First-principles data

Task: estimate the PBE0@PBE result for YAlO₃ (R3).
Answer: calculated smallest valence-to-conduction band gap at the same k-point 6.601 eV

Q: What does r²SCAN give for YLuSi₂O₇ (C2)?
A: The smallest first-neighbour distance of yttrium is 2.239 Å and the longest Y–neighbour distance in the first coordination sphere is 2.342 Å.

Task: estimate the DFT-LDA result for Ti2Ag (I4/mmm) (at 3 GPa).
Answer: electronic density of states near the Fermi level (within about 0.2 eV) 0.689 states/eV per atom and average Fermi velocity 3.426 10⁵ m/s

Q: What does GGA-PBEsol give for ZnSiN2 (R3m) (+1.5% biaxial strain in the (0001) plane, other dimensions held)?
A: The total energy per atom referenced to zero strain is 5.915 meV atom⁻¹ and the direction-averaged in-plane stress σip (positive for tension) is 6.503 GPa.

Q: What does GGA-PBEsol give for BaNbS₃ (P6₃/mmc)?
A: The heat of formation is -1.6 eV per atom.

Q: What does optB86b-vdW give for β-pyrochlore CsW₂O₆?
A: The calculated band-gap energy is 0.0 eV.

Q: What does GGA-PBE give for Ge2STe (Cm) (+1% biaxial strain in the (001) plane)?
A: The mean atomic volume is 25 Å³ per atom.

Task: estimate the r²SCAN result for MoNiGe₄ (R-3m).
Answer: electronic density of states near the Fermi level (within about 0.2 eV) 0.390 states/eV per atom

Task: estimate the GGA-PBE result for Zr₃TaS₈ (P2/m) (remark: doubtful: the average over energy may be far from the value at the Fermi level itself, and can even change the other way).
Answer: electronic density of states near the Fermi level (within about 0.4 eV) 0.275 states/eV per atom

Q: What does GGA-PBEsol give for Na₄MnN₂S (P4/mmm) (at 4.5 GPa)?
A: The mean atomic volume is 14 Å³ per atom.

Task: estimate the GGA-PBEsol result for Hf2SnO6 (P-3m1).
Answer: a 3.529 Å, unit-cell edge length c 8.931 Å, mass density 9.854 g/cm³, nearest-neighbor distance averaged over all atoms 2.172 Å, smallest first-neighbour distance of tin 2.180 Å and longest Sn–neighbour distance in the first coordination sphere 2.261 Å

Task: estimate the rev-vdW-DF2 result for Mg₄Se₃S (P-43m).
Answer: mean atomic volume 26 Å³ per atom

Task: estimate the MACE-MPA-0 (machine-learned potential) result for Ta2TiNbV2C4 (Pm).
Answer: Hill-averaged shear modulus GH 110.0 GPa, VRH-averaged elastic modulus E 288.3 GPa, VRH Poisson's ratio 0.310, longitudinal sound velocity vl (polycrystalline) 6.625 km/s, polycrystalline transverse sound velocity 3.474 km/s and elastic-constant Debye temperature TD 506.8 K

Q: What does PET-MAD-S 1.6 (machine-learned potential) give for HfZrB₂ (P4/mmm) (on the lattice of HfZrC2)?
A: The Hill-averaged shear modulus GH is 121.5 GPa, the VRH-averaged elastic modulus E is 306.0 GPa, the elastic tensor component C11 is 363.6 GPa, the elastic tensor component C12 is 177.1 GPa, the elastic tensor component C13 is 93.83 GPa and the elastic tensor component C33 is 446.5 GPa.

Task: estimate the HSE result for antiperovskite Ca₃PbO (Pm-3m).
Answer: calculated band-gap energy 0.4 eV

Q: What does rSCAN give for PbSi₅C₃Ge₃ (P3m1)?
A: The electronic density of states near the Fermi level (within about 0.4 eV) is 0.257 states/eV per atom.

Q: What does PBE+D3(BJ) give for CuPt-ordered InGaSb₂?
A: The mean atomic volume is 32 Å³ per atom.

Task: estimate the GGA-PBEsol result for InAgBr₂ (R3m).
Answer: heat of formation -0.5 eV per atom

Task: estimate the HSEsol result for cubic diamond (C).
Answer: calculated band-gap energy 5.3 eV
Experiment gives it a band gap of 5.4 eV (diamond, 0 K).

Task: estimate the r2SCAN+rVV10 result for GaAl₂Sb₃ (Cm) (remark: doubtful: it includes the strain energy of another functional's geometry).
Answer: relative energy vs. Imm2 ordering -0.174 meV atom⁻¹

Task: estimate the GFN1-xTB (tight binding) result for anatase (TiO₂).
Answer: mean atomic volume 10 Å³ per atom
Measurements on TiO2 (I41/amd) find a volume of 11.36 Å³/atom (diffraction).

Q: What does PET-OMat-S (machine-learned potential) give for Hf₄Si₃Ge (P2/m) (remark: without LO-TO splitting)?
A: The highest Γ-point phonon frequency is 354 cm-1.

Task: estimate the GGA-PBEsol result for In2AlGaN4 (Cm) (-0.5% biaxial strain in the (100) plane).
Answer: mean atomic volume 13 Å³ per atom

Q: What does GGA-PBEsol give for MgZn₅O₆ (P31m) (+2% biaxial strain in the (10-10) plane)?
A: The total energy per atom referenced to zero strain is 5.304 meV atom⁻¹ and the direction-averaged in-plane stress σip (positive for tension) is 3.823 GPa.

Task: estimate the GGA-PBEsol result for Bi₂MnAlO₆ (P4/mmm) (at 8 GPa).
Answer: electronic density of states near the Fermi level (within about 0.2 eV) 0.216 states/eV per atom, spin polarization near EF -27.19 % and maximum local spin moment 2.672 μ_B

Task: estimate the PET-OMAD-S (machine-learned potential) result for InSc5N6 (Cm).
Answer: frequency of the lowest Γ-point optical mode (negative values denote imaginary frequencies) 127.6 cm-1

Task: estimate the GGA-PBEsol result for AlBN2 (P3m1) (-1.5% biaxial strain in the (0001) plane).
Answer: electron effective mass m* 0.95 m_0

Q: What does GGA-PBEsol give for Au7Ag (Pmmm) (-0.75% uniaxial strain along [001])?
A: The mean atomic volume is 17 Å³ per atom.

Task: estimate the HSE result for Ga₄PAsSb₂ (Cm) (+0.8% biaxial strain in the (001) plane).
Answer: calculated band-gap energy 1.0 eV

Task: estimate the PBE+D3(BJ) result for SbB₂As₃ (P-6m2) (-2% biaxial strain in the (0001) plane).
Answer: electronic density of states near the Fermi level (within about 0.4 eV) 0.256 states/eV per atom, total energy per atom referenced to zero strain 9.737 meV atom⁻¹ and direction-averaged in-plane stress σip (positive for tension) -2.904 GPa

Q: What does mBJ give for Sc₂O₂Se (I4/mmm)?
A: The direction-averaged hole mass mh (harmonic mean) is 0.555 m_0.

Task: estimate the vdW-DF-C09 result for tetragonal TlSe (I4/mcm) (remark: without LO-TO splitting).
Answer: highest Γ-point phonon frequency 189 cm-1